Computed values

monoclinic MnCo3Pt2Ni2 [C2/m] by PBEsol -> magnetic moment 1.3 μB per atom
monoclinic NiFe [C2/m] by PBEsol -> magnetic moment 1.6 μB per atom; vs expt.: NiFe (alloy, Fm-3m): saturation moment per atom = 1.64 μB (magnetic induction)
(11-20) rhombohedral CdMnSSe surface [R3m], 5.7 Å film by PBEsol (remark: not the ground state) -> magnetic moment 1.0 μB per atom
rhombohedral TiPS3 [R-3] by r2SCAN (remark: doubtful) -> magnetic moment 0.2 μB per atom
fct iron platinum by PBE -> magnetic moment 1.6 μB per atom; vs expt.: net moment = 1.7 μB/atom
(10-10) rhombohedral CoAg surface [R-3m], 6.3 Å film by r2SCAN -> magnetic moment 1.0 μB per atom
monoclinic HfMn3Fe3Si6 [P2] by LDA (remark: not the ground state) -> magnetic moment 0.6 μB per atom
trigonal YMoSe3 [P3m1] by LDA -> magnetic moment 0.0 μB per atom
perovskite yttrium chromite by PBE+U (remark: not the ground state) -> magnetic moment 0.6 μB per atom
NbTiO4 [I-4m2] by PBEsol -> magnetic moment 0.1 μB per atom
(111) Cu3Au-type PtNi3 surface, 8.4 Å film by PBE -> magnetic moment 0.6 μB per atom
monoclinic VSnS4 [C2/m], free-standing 2D crystal, 2 layers by PBE+D3(BJ) -> magnetic moment 0.1 μB per atom
hexagonal cobalt aluminide (CoAl) [P-6m2], (11-20) facet, 6.8 Å film by PBEsol -> magnetic moment 0.3 μB per atom
(110) orthorhombic FeNi2 surface [Pmmm], 8.1 Å film by PBEsol -> magnetic moment 1.3 μB per atom
rhombohedral TiGaCl6 [R3] by rVV10 -> magnetic moment 0.1 μB per atom
cubic Mn3AlC [Pm-3m] by revTPSS -> magnetic moment 1.6 μB per atom; vs expt.: saturation moment per atom = 0.756 μB
(100) tetragonal GdPd2P2 surface [I4/mmm], 8.2 Å film by PBE -> magnetic moment 1.4 μB per atom
(001) rock-salt gadolinium mononitride surface, 9.8 Å film by PBEsol -> magnetic moment 3.5 μB per atom
Heusler Ni2MnSn [Fm-3m] by LDA -> magnetic moment 1.0 μB per atom; vs expt.: saturation moment per atom = 0.97 μB (low-temperature magnetization)
PdNi, (100) surface slab, about 13 Å thick ({111} on the underlying cubic axes), with Cu for the outermost Pd by vdW-DF-C09 -> magnetic moment 0.4 μB per atom
(11-20) hexagonal Cr2SbTe surface [P-6m2], 4.0 Å film by HSE06 -> magnetic moment 1.8 μB per atom
L12 Fe3Pd [Pm-3m], (111) surface, 4.2 Å film by r2SCAN+rVV10 -> magnetic moment 2.4 μB per atom
(110) cubic TiCo surface [Pm-3m], 16.6 Å film by PBEsol (remark: doubtful) -> magnetic moment 0.2 μB per atom
CrOCl [Pmmn], sheet, 2 layers by PBE -> magnetic moment 1.0 μB per atom